DFT results

When TaN [P6<sub>3</sub>/mmc] is calculated with GGA-PBEsol, the theoretical density is 15.51 g/cm^3, the mean nearest-neighbor separation is 2.196 Å, the a-axis lattice constant is 2.943 Å, the c is 5.565 Å and the average Ta-site bond length (6 nearest neighbors) is 2.196 Å. In the lab, it shows a = 3.048, c = 4.918 Å (diffraction). In the lab, TaN (hexagonal) shows a density of 14.35 g/cm³ (X-ray).

When TiWMoAl [F-43m] is calculated with AM05, the electronic DOS in a window of about ±0.2 eV centered on the Fermi energy is 1.031 states/eV per atom and the average electron speed at the Fermi level is 2.520 10⁵ m/s.

When MgCNi<sub>3</sub> [Pm-3m] is calculated with LDA, the electronic DOS in a window of about ±0.2 eV centered on the Fermi energy is 0.844 states/eV per atom.

When β-LiAl [Fd-3m] (-1% uniaxial strain along [110]) is calculated with LDA, the atomic volume is 15.2 Å3/atom.

When ScAuGe [P6<sub>3</sub>mc] (at a pressure of 2.5 GPa) is calculated with PET-OMat-S (machine-learned potential), the atomic volume is 18.6 Å3/atom. When ScAuGe (P63mc) at ambient pressure is measured, the volume is 18.34 Å³/atom (diffraction).

We ran GGA-PBEsol on PbHgO2 [R-3m] and found that its lowest optical phonon frequency at Γ (imaginary shown as negative) is 42.88 cm-1.

We ran GGA-PBEsol on Ga<sub>3</sub>NAs<sub>2</sub> [I-4m2] and found that its a-axis lattice constant is 3.751 Å, its c is 15.64 Å, its theoretical density is 5.630 g/cm^3 and its mean nearest-neighbor separation is 2.243 Å.

We ran MACE-MPA-0 (machine-learned potential) on Zn<sub>2</sub>SeTe [P-4m2] (-2.4% equibiaxial strain in (001)) and found that its atomic volume is 26.2 Å3/atom.